Hg₄SeTe₃ [P4̄m2] by DFT-LDA -> atomic volume 32.4 Å³/atom
Ta₄AlGa₃B₄ [Cm] by MACE-MPA-0 (machine-learned potential) -> atomic volume 12.7 Å³/atom
YGa₃N₄ [I4̄2m] by r²SCAN+rVV10 -> formation enthalpy -0.85 eV/atom
V₈Ir [I4/mmm] by HSE06 hybrid DFT -> atomic volume 13.0 Å³/atom
CSi₃ [P6̄m2] by MEAM (force field) (remark: without LO-TO splitting) -> highest phonon wavenumber at q = 0 (without LO–TO splitting) 833 cm⁻¹
FeRu₂Co₃Ga₆ [C2/m] by SevenNet-l3i5 (machine-learned potential) -> shear modulus (VRH average) 45.75 GPa, Hill-averaged Young's modulus 125.7 GPa, highest Gamma-point phonon wavenumber of the calculated cell 265.7 cm⁻¹, energy relative to the composition-weighted average of FeCoGa₂ and RuCoGa₂ in their P4/mmm forms 12.70 meV atom⁻¹, Poisson's ratio (Voigt–Reuss–Hill average) 0.374, longitudinal sound speed in the polycrystalline material 4.987 km s⁻¹
HfZrS₃Se [Pm] by r²SCAN+D3(BJ) -> formation enthalpy -1.80 eV/atom
Zn₃TeO₂ [Cmc2₁] by r2SCAN meta-GGA -> average lattice thermal conductivity at 300 K 4.998 W/m-K, isotropic average of the lattice thermal conductivity tensor at 300 K in the absence of isotopic disorder 5.107 W/m-K
Mo₃S₃SeTe₂ [Cm] by rVV10 -> hole effective mass (harmonic mean over directions) 1.029 m_e
Rb₄HCl₃ [Cmmm] by PET-MAD-S 1.6+D3(BJ) (machine-learned potential) (remark: without LO-TO splitting) -> highest phonon wavenumber at q = 0 (without LO–TO splitting) 503 cm⁻¹
Pb₃ZnSeTe₃ [Cm] by r2SCAN meta-GGA -> hole effective mass (harmonic mean over directions) 0.374 m_e, shear modulus (VRH average) 12.31 GPa, Hill-averaged Young's modulus 31.55 GPa, Poisson's ratio (Voigt–Reuss–Hill average) 0.282, longitudinal sound speed in the polycrystalline material 2.379 km s⁻¹
Pt₄AuCu [P4/mmm] by HSE12s -> DOS near EF (about ±0.2 eV) 0.733 states/eV per atom
LaAg₂InO₄ [P3̄m1] by DFT (PBEsol) (remark: without LO-TO splitting) -> highest phonon wavenumber at q = 0 (without LO–TO splitting) 628 cm⁻¹
Zn₂AuCu [P4/mmm], using the Pt₂AuCu cell parameters by HSE06 hybrid DFT -> DOS near EF (about ±0.2 eV) 0.252 states/eV per atom, mean Fermi speed 11.29 10⁵ m/s
Hf3TiP4 [P3m1] by DFT-LDA -> atomic volume 16.6 Å³/atom
CH₄ [C2/c], under 6 GPa by CHGNet 0.3.0+D3(BJ) (machine-learned potential) -> atomic volume 5.4 Å³/atom
Hf₃Mo [Immm], using the Ti₃Mo cell parameters by r2SCAN meta-GGA -> mean distance to the closest neighbouring atom 2.662 angstrom, ⟨dNN⟩ (Hf site, 14-fold coordination) 2.979 angstrom
Au3Cu [Pm-3m], +2% biaxial strain in the (110) plane by PET-MAD-S 1.6 (machine-learned potential) (remark: without LO-TO splitting) -> highest phonon wavenumber at q = 0 (without LO–TO splitting) 153 cm⁻¹
CsAg₂RhF₆ [R3̄] by DFT (PBEsol) -> bulk modulus B 41 GPa
AsTe₂ [C2/m], [001]–[010] shear strain: +3% by PBEsol+D3(BJ) (remark: without LO-TO splitting) -> highest phonon wavenumber at q = 0 (without LO–TO splitting) 195 cm⁻¹
MgZnS₂ [R3m] by r2SCAN meta-GGA -> atomic volume 21.0 Å³/atom
Fe₄GaAlSn₂ [Pmmm] by DFT (PBEsol) -> density 8.857 g/cc, mean distance to the closest neighbouring atom 2.555 angstrom, cell parameter a 2.998 angstrom, lattice parameter b 4.176 angstrom, length of lattice vector c 8.348 angstrom, ⟨dNN⟩ (Fe site, 8-fold coordination) 2.570 angstrom
Sr₂CuO₃ [Immm], ε_biax = +2% in the (010) plane by HSE06 hybrid DFT -> atomic volume 14.9 Å³/atom; vs experimental value: unstrained Sr2CuO3 (Immm): volume = 14.54 Å³/atom (diffraction)
merenskyite (PdTe₂), ε_[0001] = -1.5%, uniaxial by DFT-LDA -> lowest zone-center optical phonon frequency (negative if imaginary) 84.12 cm⁻¹